We ran r2SCAN meta-GGA on a sheet of ZrPtSSe3 and found that its calculated electronic band gap is 0.78 eV.
We ran PBE+D4 on Ag5LiF6 (silver lithium fluoride) (No. 164) (biaxial ε∥ = -1%, (0001) plane) and found that its average DOS within approximately ±0.4 eV of the Fermi level is 0.074 states/eV per atom.
We ran GFN1-xTB (tight binding) on ZrSi5N8 (No. 82) (biaxial ε∥ = +0.75%, (001) plane) and found that its volume per atom is 11.1 A^3/atom.
We ran PET-OMAD-S+D3(BJ) (machine-learned potential) on YInAl2N4 (yttrium indium aluminum nitride) (No. 160) and found that its lowest zone-centre optic mode frequency (negative when imaginary) is 102.0 cm⁻¹.
When Ba3CaSb2O (No. 123) is calculated with MACE-MPA-0 (machine-learned potential), the E_f is -1.19 eV/atom.
We ran DFT (PBEsol) on NiCoO2 (R-3m) and found that its density ρ is 6.671 g/cm^3, its average nearest-neighbor distance is 1.820 angstrom, its unit-cell edge length a is 2.781 angstrom, its unit-cell parameter c is 16.69 angstrom and its average distance from the Ni site to its 2 nearest neighbors is 1.800 angstrom.
In experiments on ZnS (sphalerite, F-43m), the band gap is 3.8 eV (p-type). When zincblende ZnS (No. 216) (biaxial ε∥ = +1.5%, (110) plane) is calculated with WC, the calculated electronic band gap is 1.87 eV.
We ran DFT (PBE) on NiPdSi (nickel palladium silicide) (No. 216) (keeping the PtPdSi lattice) (remark: without LO-TO splitting) and found that its highest optical phonon frequency at Γ is 277 cm⁻¹.
We ran PBE+D3(BJ) on In5GaSbBi5 (Pmm2) and found that its calculated electronic band gap is 0.00 eV.
When HfZrGe2S8 (P422) is calculated with PET-MAD-S 1.6 (machine-learned potential) (remark: without LO-TO splitting), the highest optical phonon frequency at Γ is 405 cm⁻¹.
When W2Mo2Se7Te (P3m1) (+1% biaxial strain in the (0001) plane) is calculated with GFN1-xTB (tight binding), the average electron effective mass is 0.93 mₑ.
We ran LAK on PbSrTi2O6 (lead strontium titanium oxide) (No. 123) (remark: doubtful: it includes the strain energy of another functional's geometry) and found that its E_f is -3.08 eV/atom.
When Pb2TiSnO6 (lead titanium tin oxide) (No. 25) (biaxial ε∥ = +1.5%, (001) plane) is calculated with DFT (PBEsol), the longest Ti bond length in the first coordination shell is 2.051 angstrom and the relative change in the (001) interplanar spacing is -1.608 %.
When Cu3Au-type Pt3Cd is calculated with DFT (PBEsol), the bulk modulus is 225 GPa.
Measurements on unstrained SiO2 (quartz, P3121) find a band gap of 9.0 eV (approximate). When SiO2 (Ima2) (-0.75% uniaxial strain along [100]) is calculated with HSE06@PBE, the calculated electronic band gap is 7.43 eV.
We ran DFT (PBEsol) on W3Mo intermetallic (No. 10) and found that its average DOS within approximately ±0.2 eV of the Fermi level is 0.493 states/eV per atom.
We ran SevenNet-0 (machine-learned potential) on W3NbGeSi7 (Imm2) and found that its GH is 57.15 GPa and its Hill Young's modulus EH is 155.9 GPa.
When Hf3SiO8 (No. 71) (biaxial ε∥ = -1.5%, (100) plane) is calculated with HSE06@PBE, the calculated electronic band gap is 4.64 eV.
When CdAl2O4 (cadmium aluminum oxide) (No. 82) (4 GPa) is calculated with DFT (PBE), the average electron effective mass is 0.37 mₑ.
When Sb2SSeTe (R3m) is calculated with PBE+D3(BJ), the unit-cell edge length a is 4.058 angstrom, the unit-cell parameter c is 28.23 angstrom, the density ρ is 5.965 g/cm^3, the average nearest-neighbor distance is 2.870 angstrom, the shortest Te–neighbor distance in the first coordination shell is 2.952 angstrom and the longest Te bond length in the first coordination shell is 2.952 angstrom.
We ran PBE+D3(BJ) on TaW3S6Te2 (No. 156) (under uniaxial strain of +0.75% in the [1-100] direction) and found that its volume per atom is 19.1 A^3/atom.
When HfSn3S8 (hafnium tin sulfide) (No. 12) is calculated with TPSS, the calculated electronic band gap is 0.68 eV.
When Cd2SSe (No. 115) is calculated with DFT (PBE), the volume per atom is 27.9 A^3/atom.
When TaNb3As2P2 (No. 25) is calculated with SevenNet-l3i5 (machine-learned potential), the GH is 83.84 GPa, the Hill Young's modulus EH is 218.5 GPa, the Poisson's ratio (Voigt–Reuss–Hill average) is 0.303, the aggregate compressional wave velocity VP is 6.024 km/s, the S-wave velocity of the polycrystalline material is 3.202 km/s and the ΘD (elastic) is 413.9 K.
When MnFe3PdNi3 intermetallic (No. 99) is calculated with PET-OMat-S (machine-learned potential), the E_f is -0.04 eV/atom.
Experiment gives BaSnO3 (cubic perovskite, Pm-3m) a bulk modulus of 178 GPa (powder, high-pressure x-ray diffraction). When cubic BaSnO3 (Pm-3m) (on the lattice of PbSnO3) is calculated with DFT-LDA, the bulk modulus is 209 GPa.
When SnGeSi4 (P3m1) is calculated with revPBE (remark: doubtful: it includes the strain energy of another functional's geometry), the E_f is 0.12 eV/atom.
In experiments on Sb2Te3 (Bi2Te3-type rhombohedral, R-3m) at ambient pressure, a = 4.267, c = 30.451 Å (300 K, hexagonal setting, neutron powder diffraction). In experiments on Sb2Te3 (R-3m) at ambient pressure, the density is 6.5 g/cm³ (300 K). We ran PBE+D3(BJ) on Sb2Te3 (R-3m) (at 1.5 GPa) and found that its unit-cell edge length a is 4.234 angstrom, its unit-cell parameter c is 29.44 angstrom, its density ρ is 6.825 g/cm^3, its average nearest-neighbor distance is 3.016 angstrom, its shortest Sb–neighbor distance in the first coordination shell is 2.988 angstrom and its longest Sb bond length in the first coordination shell is 3.126 angstrom.
We ran rev-vdW-DF2 on Sn2ZnF6 (tin zinc fluoride) (No. 71) (remark: doubtful) and found that its orientationally averaged effective hole mass (harmonic average) is 3.578 mₑ.
When MgCdZn2Si2O8 (No. 5) (biaxial ε∥ = -0.5%, (010) plane) is calculated with MACE-MPA-0 (machine-learned potential), the E(ε) − E(0) is 0.175 meV atom⁻¹ and the mean biaxial stress (tension positive) is -0.454 GPa.
We ran LDA (VWN) on a sheet of Fe2PCl (+1% uniaxial strain along a shortest lattice vector, other dimensions held) and found that its average DOS within approximately ±0.2 eV of the Fermi level is 0.843 states/eV per atom, its spin polarisation of the electronic states near the Fermi level is -22.20 % and its largest on-site spin moment is 1.976 μB.
We ran rVV10 on Si5C4Ge (No. 156) and found that its calculated electronic band gap is 0.00 eV.